Calculated properties

We ran r2SCAN on pyrite-type PdSe2 and found that its mean atomic volume is 20.2 A^3/atom. Measurements on PdSe2 (Pbca) find a volume of 21.20 Å³/atom (diffraction).
We ran PBE on ordered Zr0.5Ti0.5O2 [No. 12] and found that its mean atomic volume is 13.1 A^3/atom.
When Hg3CdS2Te2 [No. 35] is calculated with PBE, the mean atomic volume is 31.5 A^3/atom.
When InAl2P3 [P3m1] is calculated with PBEsol, the mean atomic volume is 22.0 A^3/atom.
When ordered In0.5Al0.5N [No. 26] is calculated with MACE-MPA-0 (machine-learned potential), the mean atomic volume is 13.0 A^3/atom.
When Ta3B2 [No. 127] is calculated with PET-OMat-S (machine-learned potential), the mean atomic volume is 12.7 A^3/atom.
We ran PBEsol on L12 PdNi3 and found that its mean atomic volume is 11.5 A^3/atom.
When monoclinic CoGe [No. 12] is calculated with PET-OMat-S (machine-learned potential), the mean atomic volume is 13.4 A^3/atom.
We ran PET-MAD-S 1.6 (machine-learned potential) on AlRu2Ta [No. 123] and found that its mean atomic volume is 14.6 A^3/atom.
We ran Stillinger-Weber (force field) on metacinnabar (HgS) and found that its mean atomic volume is 25.1 A^3/atom. Measurements on it find a volume of 25.05 Å³/atom (diffraction).
We ran PET-OMat-S (machine-learned potential) on Y3Au3SeS5 [No. 146] and found that its mean atomic volume is 25.2 A^3/atom.
We ran PBEsol on CoMoSi [No. 216] and found that its mean atomic volume is 13.8 A^3/atom.
We ran r2SCAN on MoNbN2 [No. 187] and found that its mean atomic volume is 10.5 A^3/atom.
We ran PBEsol on NbTiGe2Si2 [No. 22] and found that its mean atomic volume is 14.9 A^3/atom.
We ran PBE on rock salt CdO and found that its mean atomic volume is 13.7 A^3/atom. When it is measured, the volume is 12.94 Å³/atom (diffraction).
We ran PBEsol on AlGa3In2Sb5As [No. 8] and found that its mean atomic volume is 29.5 A^3/atom.
We ran PET-OMat-S (machine-learned potential) on C14 Be2Fe [P63/mmc] and found that its mean atomic volume is 8.5 A^3/atom. When it is measured, the volume is 8.84 Å³/atom (diffraction).
When FeCoB [Fmmm] is calculated with PBEsol, the mean atomic volume is 8.5 A^3/atom.
When B2 KCl [Pm-3m] is calculated with r2SCAN, the mean atomic volume is 26.8 A^3/atom. Experimentally, KCl (Fm-3m) has a volume of 30.94 Å³/atom (diffraction).
We ran PBE on Mg2HfGeO6 [Cm] and found that its mean atomic volume is 11.5 A^3/atom.
We ran PBEsol on ScInGaAl2N5 [Cm] and found that its mean atomic volume is 12.2 A^3/atom.
We ran PBE on Ta3HfTi4Si8 [Pmm2] and found that its mean atomic volume is 15.7 A^3/atom.
When Li9Sb2As [No. 63] is calculated with MACE-MPA-0 (machine-learned potential), the mean atomic volume is 18.6 A^3/atom.
When Nb2Hf2ZrN5 [No. 44] is calculated with PBE, the mean atomic volume is 11.5 A^3/atom.
We ran PBE on Mg3AsSb [No. 25] and found that its mean atomic volume is 27.0 A^3/atom.
We ran PBE+D3(BJ) on Ta2O3Se [No. 156] and found that its mean atomic volume is 14.3 A^3/atom.
We ran r2SCAN+D3(BJ) on ordered W0.5Mo0.5Te2 [No. 31] and found that its mean atomic volume is 26.0 A^3/atom.
When ZnH2SeO5 [C2/c] is calculated with PBE, the mean atomic volume is 11.3 A^3/atom.
When AlScSe3 [No. 156] is calculated with LDA, the mean atomic volume is 23.2 A^3/atom.
When Mg3Si2GeN3P3 [No. 157] is calculated with PBEsol, the mean atomic volume is 16.0 A^3/atom.
We ran PBE on β-tridymite SiO2 [P63/mmc] and found that its mean atomic volume is 17.3 A^3/atom. As measured, it has a volume of 15.23 Å³/atom (diffraction).
We ran LDA on gray selenium (Se) and found that its mean atomic volume is 23.1 A^3/atom. When Se (P3221) is measured, the volume is 27.10 Å³/atom (diffraction).